Calculated properties

hexagonal PbTe [#194] by LC-ωPBE+SOC → calculated lowest direct band-gap energy E_dir 3.123 eV [measured: PbTe (rocksalt, Fm-3m): smallest direct gap 0.32 eV (300 K)]
monoclinic ordered ZnSnAs1.5Sb0.5 [#5] by HSE06 hybrid DFT → calculated lowest direct band-gap energy E_dir 0.475 eV, direction-averaged hole mass mh (harmonic mean) 0.075 m0
SnPtSe4 [Imma] by HSE12 → calculated lowest direct band-gap energy E_dir 1.327 eV
monoclinic Ba2S4SrZn [#10] by HSE06 hybrid DFT → calculated lowest direct band-gap energy E_dir 2.569 eV
gamma-N5P3, uniaxial [100] strain of -3% by DD-r2SCANH → calculated lowest direct band-gap energy E_dir 5.572 eV
rhombohedral BeCd4S4Se [#160] by GGA-PBEsol → calculated lowest direct band-gap energy E_dir 0.847 eV
trigonal ordered In0.625Al0.375P0.625As0.375 [#156] by r2SCAN meta-GGA → calculated lowest direct band-gap energy E_dir 1.156 eV
monoclinic GaISe [#12], at the lattice parameters of AlSeI by DFT-LDA → calculated lowest direct band-gap energy E_dir 0.978 eV
MgPbSn2Te4 [P2/m], +1.5% biaxial strain in the (001) plane by AK13 → calculated lowest direct band-gap energy E_dir 0.871 eV
hexagonal AlBBaF2O3 [#176] by r2SCAN+D4 → calculated lowest direct band-gap energy E_dir 7.513 eV [measured: AlBBaF2O3 (P-62c): optical gap 7.52 eV (UV absorption edge)]
cubic AlO4Ta [#216] by HSE06 hybrid DFT → calculated lowest direct band-gap energy E_dir 6.441 eV
cubic H6RbRuY [#216] by PBE0 → calculated lowest direct band-gap energy E_dir 4.337 eV
Zn5S4Te [R3m] by GW (G0W0 from r2SCAN) → calculated lowest direct band-gap energy E_dir 1.414 eV
rhombohedral SnSr4Te5 [#166] by DD-RSH-CAM → calculated lowest direct band-gap energy E_dir 2.203 eV
trigonal Pb3SeTe5Zn3 [#156], external pressure of 1.5 GPa by HSE06 hybrid DFT → calculated lowest direct band-gap energy E_dir 1.015 eV
cubic OPb [#198] by DFT-LDA → calculated lowest direct band-gap energy E_dir 2.224 eV [measured: OPb (P4/nmm): smallest direct gap 2.84 eV (300 K, optical absorption)]
rhombohedral GeLu2MgO6 [#146] by revPBE0 → calculated lowest direct band-gap energy E_dir 6.900 eV
orthorhombic S2SeY2 [#71], sheared by +4.5% between the [010] and [100] axes by DD-r2SCANH → calculated lowest direct band-gap energy E_dir 3.536 eV
trigonal Mg2Se3Te3Zn4 [#156] by DFT-LDA → calculated lowest direct band-gap energy E_dir 0.458 eV
B3 AlP, +3% biaxial (111) strain at constant perpendicular cell length by HSE06 hybrid DFT → calculated lowest direct band-gap energy E_dir 3.444 eV [measured: unstrained AlP (F-43m): smallest direct gap 3.62 eV]
trigonal S2Se4Sn2Ti [#156] by HSE06+D3(BJ) → calculated lowest direct band-gap energy E_dir 1.000 eV
wurtzite GaN [P63mc], +2.4% uniaxial strain along [11-20], other dimensions held by evGW0@r2SCAN (remark: doubtful: the result may have an error that comes from the set-up or the analysis) → calculated lowest direct band-gap energy E_dir 3.123 eV [measured: unstrained GaN (wurtzite, P63mc): band gap 3.4 eV (at Γ)]
rhombohedral CdGaSbTe [#160] by ωB97X → calculated lowest direct band-gap energy E_dir 4.464 eV
MgCdZn3O5 [R3m] by GGA-PBEsol → calculated lowest direct band-gap energy E_dir 0.496 eV
orthorhombic Al2B2N5Y [#44] by DSH → calculated lowest direct band-gap energy E_dir 2.836 eV
hexagonal GeMgTe2 [#186] by rVV10 → calculated lowest direct band-gap energy E_dir 1.395 eV
tetragonal BeHg4Se5 [#82], -2% biaxial strain parallel to (001) by HSE06 hybrid DFT → calculated lowest direct band-gap energy E_dir 0.568 eV, E(ε) − E(0) 3.939 meV per atom, mean biaxial stress (tension positive) -1.219 GPa
rhombohedral Ag2I6Te [#148] by HSE06+D3 → calculated lowest direct band-gap energy E_dir 2.338 eV
orthorhombic Ba3GeO [#74] by HSEsol+SOC → calculated lowest direct band-gap energy E_dir 0.202 eV [measured: Ba3GeO (Pnma): optical gap 0.58 eV (at an unstated temperature, by diffuse reflectance, on a polycrystal)]
trigonal SSe5Zr3 [#156] by DSH → calculated lowest direct band-gap energy E_dir 1.874 eV
rhombohedral ordered CdS0.5Te0.5 [#160] by HSE06 hybrid DFT → calculated lowest direct band-gap energy E_dir 0.815 eV
orthorhombic Ca3OSi [#74], +1% biaxial strain parallel to (001) by SCAN0 → calculated lowest direct band-gap energy E_dir 1.284 eV [measured: unstrained Ca3OSi (Imma): band gap 0.87 eV (powder, diffuse reflectance)]